First-principles data

compound  symmetry  case  theory  remark  calculated energy gap [eV]  experiment
AuCl₂Cs₄H  P2/m, No. 10  -  DD-RSH-CAM  -  4.92  -
ordered Si₀.₅Ge₀.₅  Imm2, No. 44  -  GW (G₀W₀@r²SCAN)  -  0.61  Si0.5Ge0.5 (alloy, amorphous): optical gap = 1.43 eV (film, hydrogenated a-Si,Ge:H, about 50 at.% Ge, magnetron sputtered, Tauc plot)
ordered Zr₀.₅Ti₀.₅ZnSi₂  P4mm, No. 99  -  DFT (PBEsol)  -  0.00  -
ordered Mg₀.₇₅Hg₀.₂₅S  P4̄3m, No. 215  (110) in-plane biaxial strain of +2%  PBEsol+D4  -  1.77  -
Be3ZnSeTe3  R3m  -  hybrid DFT (HSE06)  -  2.28  -
C₂RhY  Amm2, No. 38  [010] axis strained by +2%, remaining dimensions unchanged  hybrid DFT (HSE06)  -  0.00  -
LaLuO₆SiZn  R3, No. 146  -  DD-r²SCANH  -  7.32  -
cubic AlCs₂F₆Na  -  (001) in-plane biaxial strain of -1%  DFT-LDA  -  7.28  -
ordered In₁.₅Al₀.₅S₃  R3, No. 146  -  HSE12s+SOC  -  2.11  -
ordered InAs₀.₂Sb₀.₈  I4̄m2, No. 119  -  DFT (r2SCAN)  -  0.00  -
Hg3As2Br2  P-1  -  QSGW  -  1.72  -
ZrGeO4  I41md  -  GW (G₀W₀@HSE06)  -  4.50  -
GaNaO₂  I4̄2d, No. 122  (100) in-plane biaxial strain of -3%  hybrid DFT (HSE06)  -  4.59  -
In3GaSe4I4  P1  -  GW (G₀W₀@r²SCAN)  -  2.66  -
AlB₂P₃  P3m1, No. 156  -  DFT (r2SCAN)  -  0.50  -
As₂CaO₆  P3̄1m, No. 162  -  hybrid DFT (HSE06)  -  5.42  -
As₄OsRu  P2/m, No. 10  -  r²SCANh  -  1.18  -
HgMn₅S₂Te₄  P3m1, No. 156  in the unit cell of Cd₅HgS₂Te₄  HISS  -  1.16  -
ordered Sr₀.₅Ca₀.₅IrFeSn₂  C222, No. 21  -  hybrid DFT (HSE06)  not the ground state  0.00  -
AlMgRhTi  F4̄3m, No. 216  -  DFT-LDA  -  0.76  -
scheelite-type ScVO4  I41/a  -1% biaxial strain in the (110) plane  hybrid DFT (HSE06)  -  3.85  unstrained ScVO4 (I41/amd): optical gap = 3.49 eV (77 K, lowest band of the luminescence excitation spectrum)
CGeSi₆Sn₄  C2, No. 5  -  DFT (PBEsol)  -  0.00  -
SrMg2O3  Immm  -  DD-r²SCANH  -  6.40  -
TaNbCo3Cu  R3m  -  HSE12s  -  0.00  -